LDA predicts that P in R-3m (at 2 GPa) has a mean atomic volume of 19.6 A^3/atom. In experiments on P (Cmce) at ambient pressure, the volume is 19.03 Å³/atom (293 K, diffraction).
HSE06 predicts that CsBaCl3 in P4/mbm has a mean atomic volume of 40.7 A^3/atom.
AM05 gives Hf4AlC2Te in P-6m2 a mean atomic volume of 16.6 A^3/atom.
HSE06 predicts that Mg2Sc2Pd in I4/mmm has a mean atomic volume of 21.3 A^3/atom.
LDA predicts that Sc2InYN4 in P2/m has a mean atomic volume of 11.9 A^3/atom.
SevenNet-l3i5 (machine-learned potential) predicts that Cu2CdVS2Se2 in Fmm2 has a mean atomic volume of 21.7 A^3/atom.
r2SCAN gives Li2BaS2 in I4/mmm a mean atomic volume of 20.3 A^3/atom.
PBEsol gives Lu2AgC in R-3m a mean atomic volume of 18.7 A^3/atom.
r2SCAN+rVV10 gives Pd2SiGeS6 in Cm a mean atomic volume of 21.1 A^3/atom.
r2SCAN gives B-Ta2O5 in C2/c (-1% biaxial strain in the (001) plane) a mean atomic volume of 11.8 A^3/atom. When unstrained Ta2O5 (Pmmm) is measured, the volume is 12.73 Å³/atom (diffraction).
rVV10 predicts that As2Te3 (arsenic telluride) in C2/m has a mean atomic volume of 29.7 A^3/atom.
MS1 gives MgY2GeO6 in R-3 a mean atomic volume of 11.0 A^3/atom.
optB88-vdW predicts that La2O2Se (lanthanum oxyselenide) in P-3m1 (at 2 gigapascals) has a mean atomic volume of 20.4 A^3/atom. When La2O2Se (P-3m1) at ambient pressure is measured, the volume is 20.44 Å³/atom (diffraction).
HSE06 predicts that AgTlGeCl6 in P312 has a mean atomic volume of 30.2 A^3/atom.
SevenNet-l3i5 (machine-learned potential) predicts that Sn5SSe3Te in R3m (uniaxial strain ∥ [0001]: -0.75%) has a mean atomic volume of 28.4 A^3/atom.
MACE-MPA-0 (machine-learned potential) gives TaNb2Au6Ga3 in Cmmm a mean atomic volume of 17.2 A^3/atom.
vdW-DF-C09 gives Ti6O in P-31m a mean atomic volume of 14.9 A^3/atom. Experiment gives it a volume of 15.43 Å³/atom (diffraction).
PBEsol predicts that MgCuGa in P-62m has a mean atomic volume of 15.8 A^3/atom.
MACE-MPA-0 (machine-learned potential) predicts that V3C2N in Immm ((001) biaxial strain, ε = +1%) has a mean atomic volume of 9.0 A^3/atom.
r2SCAN predicts that MoNiGa in Imma has a mean atomic volume of 12.9 A^3/atom.
r2SCAN gives SrRhNi in Imma a mean atomic volume of 17.7 A^3/atom.
N12 gives VMnAs in P4/nmm a mean atomic volume of 12.5 A^3/atom. In experiments on it, the volume is 14.97 Å³/atom (diffraction).
HSE06 predicts that Ba2IrZnN in P4/mmm has a mean atomic volume of 25.4 A^3/atom.
PBEsol predicts that CdHgS2 in P3m1 ((0001) biaxial strain, ε = -1.2%) has a mean atomic volume of 24.8 A^3/atom.